Calculated properties

Be2TeO (space group Cmmm) by DFT-PBEsol -> maximum zone-centre vibrational frequency of the computational cell 775.7 cm^-1
trigonal HfTi₂NbN₄ (space group P3m1, trigonal) by DFT-PBEsol -> room-temperature resistivity 39.5 μΩ-cm
trigonal SrZn₂F₆ (space group P3̄1m, trigonal), +1% [11̄00] uniaxial strain by hybrid DFT (HSE06) -> calculated band-gap energy 7.12 eV
rhombohedral MgAl₂Te₄ (space group R3̄m, rhombohedral) by rev-vdW-DF2 -> average electron effective mass 0.14 m0
trigonal Ga₃Al₃TeSe₂S₃ (space group P31m, trigonal), (0001) plane strained biaxially by +2%, remaining dimensions unchanged by HSE06+D3(BJ) -> calculated band-gap energy 1.88 eV
tetragonal ordered Al₀.₅Ga₀.₅N (space group P4/nmm, tetragonal), superlattice with a 4 + 4 repeat by DFT (r2SCAN) -> cell volume per atom 8.8 Å^3/atom
1T-hafnium diselenide, +0.5% [0001] uniaxial strain by HSE06+D3(BJ) -> calculated band-gap energy 1.15 eV [measured: unstrained HfSe2 (P-3m1): band gap 1.1 eV]
Na2CaMgAs2 (space group P-4m2) by N12 -> average electron effective mass 0.12 m0
orthorhombic CsCuS (space group Cmcm, orthorhombic) by DFT (r2SCAN) (remark: doubtful) -> reciprocal of the direction-averaged inverse hole effective mass 1.584 m0
cubic LuNbAl₄ (space group F4̄3m, cubic) by B3PW91 -> cell volume per atom 17.3 Å^3/atom
tetragonal La₂Zr₂O₅Te₂ (space group I4/mmm, tetragonal), pressurized to 9 GPa by hybrid DFT (HSE06) -> cell volume per atom 18.7 Å^3/atom
monoclinic mercury(II) molybdate (HgMoO₄) (space group C2/c, monoclinic) by DFT (r2SCAN) -> heat of formation -1.58 eV/atom
Mo2SeTe3 (space group Pm) by r2SCAN+D3(BJ) -> average DOS within approximately ±0.2 eV of the Fermi level 0.244 states/eV per atom
monoclinic Cu₃Sc₂AlO₆ (space group C2/m, monoclinic) by DFT-PBEsol -> one-third of the trace of the high-frequency dielectric tensor 6.046, zero-frequency electronic refractive index (directional average) 2.459
Mg2Zn2CdO5 (space group Cm) by DFT (r2SCAN) -> cell volume per atom 12.6 Å^3/atom
orthorhombic Lu₃GeSe₂ (space group Immm, orthorhombic) by PET-OMAD-S (machine-learned potential) -> cell volume per atom 22.5 Å^3/atom
tetragonal IrNi₂InB (space group P4/mmm, tetragonal) by HSEsol -> frequency of the lowest Γ-point optical mode (negative values denote imaginary frequencies) 91.72 cm^-1
Ag2ZnSiS2Te2 (space group C2) by DFT (r2SCAN) (remark: without LO-TO splitting) -> highest optical phonon frequency at Γ 487 cm^-1
tetragonal Co₃CuAl₂ (space group P4mm, tetragonal), (001) plane strained biaxially by +3%, remaining dimensions unchanged by hybrid DFT (HSE06) -> magnetization M 0.88 Bohr magnetons per atom
cubic Sr₂AuSb (space group Fm3̄m, cubic) by PET-OMAD-S (machine-learned potential) -> cell volume per atom 29.1 Å^3/atom
rhombohedral NiCuAl₂ (space group R3m, rhombohedral) by PET-OMat-S (machine-learned potential) -> compression modulus 119 GPa
rhombohedral thallium hexafluoroantimonate (TlSbF₆) (space group R3̄m, rhombohedral), shear strain of +1.5% between the [11̄00] and [112̄0] directions by DFT-PBEsol -> frequency of the lowest Γ-point optical mode (negative values denote imaginary frequencies) 19.97 cm^-1, one-third of the trace of the high-frequency dielectric tensor 2.452, zero-frequency electronic refractive index (directional average) 1.566
rhombohedral CsKLuInCl₆ (space group R3, rhombohedral), using the CsKScInCl₆ cell parameters by DFT (r2SCAN) -> low-frequency dielectric constant 9.8
orthorhombic ordered Cs₀.₅K₀.₅Na₀.₇₅Li₀.₂₅Te (space group Fmm2, orthorhombic) by DFT (r2SCAN) -> reciprocal of the direction-averaged inverse hole effective mass 1.008 m0, maximum zone-centre vibrational frequency of the computational cell 240.2 cm^-1, E_mix (ref. CsKNa₂Te₂ and CsKLi₂Te₂, both P4mm) 8.368 meV atom⁻¹